Q: What does DFT (LDA) give for lithium lanthanum silver oxide (LiLa₄AgO₈) (Cmmm)?
A: The electron effective mass is 2.75 m_e.

Q: What does PET-OMAD-S (machine-learned potential) give for Ge₃Si (P6̄m2) (-1% uniaxial strain along [0001])?
A: The volume is 21.9 Å^3/atom.

Q: What does DFT-PBE give for LaLuZr2O7 (Imma) (remark: doubtful: it includes the strain energy of another functional's geometry)?
A: The E_f is -3.43 eV atom⁻¹.

Q: What does PET-OMat-S (machine-learned potential) give for Ge3C5 (P-43m)?
A: The G_VRH is 185.4 GPa, the Hill-averaged Young's modulus is 425.6 GPa, the elastic tensor component C11 is 397.9 GPa, the elastic tensor component C12 is 103.3 GPa, the elastic tensor component C44 is 216.2 GPa and the Poisson's ratio (Hill) is 0.148.

Task: estimate the CHGNet 0.3.0 (machine-learned potential) result for cubic perovskite PbSnO3 (Pm-3m) (-2% uniaxial strain along [001]).
Answer: energy relative to the unstrained structure 3.535 meV atom⁻¹ and σ (uniaxial, tension positive) -4.115 GPa

Q: What does MACE-MPA-0 (machine-learned potential) give for SnSi₃O₈ (Pmm2)?
A: The volume is 9.2 Å^3/atom.

Q: What does DFT-PBEsol give for PtCo3Sn2Si2 (Pm)?
A: The average DOS within approximately ±0.2 eV of the Fermi level is 0.610 states/eV per atom.

Task: estimate the HSEsol result for vanadium niobium oxide (VNbO₄) (I4̄m2) (spins ferromagnetic).
Answer: largest local magnetic moment (spin contribution) 1.523 μB

Q: What does mBJ give for yttrium scandium gallium nitride (Y₂ScGaN₄) (R3̄m) (-1.5% uniaxial strain along [1-100])?
A: The calculated E_gap is 1.51 eV.

Task: estimate the DFT-PBEsol result for a 2D sheet of indium sulfide (InS).
Answer: average nearest-neighbor distance 2.518 Å, thickness t measured between outermost atomic centres 3.116 Å, a-axis lattice constant 3.869 Å, length of lattice vector b 10.91 Å and average of the 3 shortest interatomic distances from the S site 2.535 Å

Q: What does DFT-PBEsol give for TaVO5 (P2/m) (+3% biaxial strain in the (001) plane, other dimensions held) (remark: doubtful)?
A: The electron effective mass is 1.32 m_e.

Task: estimate the MACE-MPA-0 (machine-learned potential) result for intermetallic TaNbIr₂ (P4/mmm) (-0.8% biaxial strain in the (001) plane).
Answer: energy relative to the unstrained structure 3.133 meV atom⁻¹ and average in-plane stress (tensile positive) -3.878 GPa

Q: What does DFT-r2SCAN give for Si11C (Pm)?
A: The shortest bond length from Si to its first coordination sphere is 1.941 Å and the largest Si–ligand distance in the first coordination shell is 2.448 Å.

Q: What does HSEsol give for manganese bromide (MnBr₂) (C2/m) (+4.5% shear strain between [010] and [001]) (remark: doubtful: it includes the strain energy of another functional's geometry)?
A: The energy relative to the unstrained structure is 0.678 meV atom⁻¹.

Task: estimate the PW91 result for chalcopyrite CuInS₂ (I4̄2d).
Answer: volume 21.8 Å^3/atom
In experiments on CuInS2 (I-42d), the volume is 21.20 Å³/atom (diffraction).

Task: estimate the DFT-PBEsol result for Cd₂SeTe (Pmc2₁).
Answer: calculated E_gap 0.49 eV

Q: What does DFT-PBE give for B2 CsBr?
A: The theoretical density is 4.183 g/cc, the average nearest-neighbor distance is 3.800 Å, the a-axis lattice constant is 4.388 Å and the average of the 8 shortest interatomic distances from the Br site is 3.800 Å.
As measured, it has a density of 4.45 g/cm³ (CsCl structure, 293 K, X-ray) and a = 4.296 Å (300 K).

Q: What does DFT (LDA) give for 2H-SnS₂ (P3̄m1)?
A: The calculated smallest valence-to-conduction band gap at the same k-point is 1.326 eV.
Experimentally, it has a smallest direct gap of 2.88 eV (CdI2 type (C6), direct transition, optical absorption).

Q: What does SevenNet-0 (machine-learned potential) give for intermetallic CoRh₂ (Fm3̄m)?
A: The E_f is 0.43 eV atom⁻¹.

Q: What does DFT-PBEsol give for intermetallic CoPd (R3̄m) (+2% uniaxial strain along [0001], other dimensions held)?
A: The average DOS within approximately ±0.2 eV of the Fermi level is 1.120 states/eV per atom, the average v_F is 3.523 10⁵ m/s, the spin polarization ratio near the Fermi energy is -72.95 %, the largest local magnetic moment (spin contribution) is 1.898 μB, the energy relative to the unstrained structure is 5.762 meV atom⁻¹ and the σ (uniaxial, tension positive) is 7.207 GPa.
In the lab, unstrained CoPd (phase not stated) shows an ordered moment of 1.97 μB (for Co, neutron diffraction).

Task: estimate the DFT (LDA) result for WMoS4 (P-6m2) (remark: doubtful: it includes the strain energy of another functional's geometry).
Answer: E_f -1.07 eV atom⁻¹

Q: What does DFT-PBEsol give for indium gallium antimonide (InGa₂Sb₃) (I4̄m2)?
A: The lowest zone-center optical phonon frequency (negative if imaginary) is 40.67 cm-1.

Q: What does DFT-PBEsol give for InGaAsSb (R3m)?
A: The average DOS within approximately ±0.2 eV of the Fermi level is 0.110 states/eV per atom.

Q: What does DFT-PBEsol give for lithium tantalum oxide (LiTaO₃) (Cmcm) (-2% biaxial strain in the (100) plane)?
A: The largest Li–ligand distance in the first coordination shell is 2.087 Å and the (100) out-of-plane strain is 1.719 %.

Task: estimate the DFT-PBEsol result for intermetallic MnFe₂Pt₃Ni₆ (Pmm2) (+3.6% biaxial strain in the (100) plane).
Answer: total magnetic moment per atom 1.20 μ_B/atom

Q: What does r²SCAN+D3(BJ) give for a 2D sheet of Bi₂Te₂Se (+0.8% biaxial strain in its plane)?
A: The CBM depth below vacuum is 4.58 eV.

Q: What does PET-MAD-S 1.6 (machine-learned potential) give for copper gallium tungsten oxide (CuGaW₂O₈) (C2/c) (-1% biaxial strain in the (100) plane)?
A: The energy relative to the unstrained structure is 1.630 meV atom⁻¹ and the average in-plane stress (tensile positive) is -2.458 GPa.

Task: estimate the DFT-PBEsol result for KSnP (P63mc).
Answer: Θ_D (elastic) 253.1 K

Q: What does DFT-PBEsol give for barium silicide (BaSi₂) (P6/mmm) (at 1 GPa)?
A: The a-axis lattice constant is 4.072 Å, the c lattice constant is 4.961 Å, the theoretical density is 4.510 g/cc, the average nearest-neighbor distance is 2.707 Å, the shortest bond length from Si to its first coordination sphere is 2.351 Å and the largest Si–ligand distance in the first coordination shell is 2.351 Å.
In the lab, BaSi2 (P6/mmm) at ambient pressure shows a = 4.39, c = 4.83 Å (diffraction). In the lab, BaSi2 (orthorhombic BaSi2 type, Pnma) at ambient pressure shows a density of 3.54 g/cm³.

Q: What does DFT-PBE give for In₂GaAsSb₂ (Imm2)?
A: The theoretical density is 5.358 g/cc, the average nearest-neighbor distance is 2.657 Å, the a-axis lattice constant is 4.477 Å, the length of lattice vector b is 13.49 Å, the c lattice constant is 6.339 Å and the average of the 4 shortest interatomic distances from the As site is 2.642 Å.

Task: estimate the DFT-PBEsol result for δ-NbN.
Answer: average v_F 8.768 10⁵ m/s

Q: What does DFT-PBE give for scandium phosphide (Sc₃P₂) (P4/m) (-0.5% biaxial strain in the (001) plane)?
A: The volume is 19.1 Å^3/atom.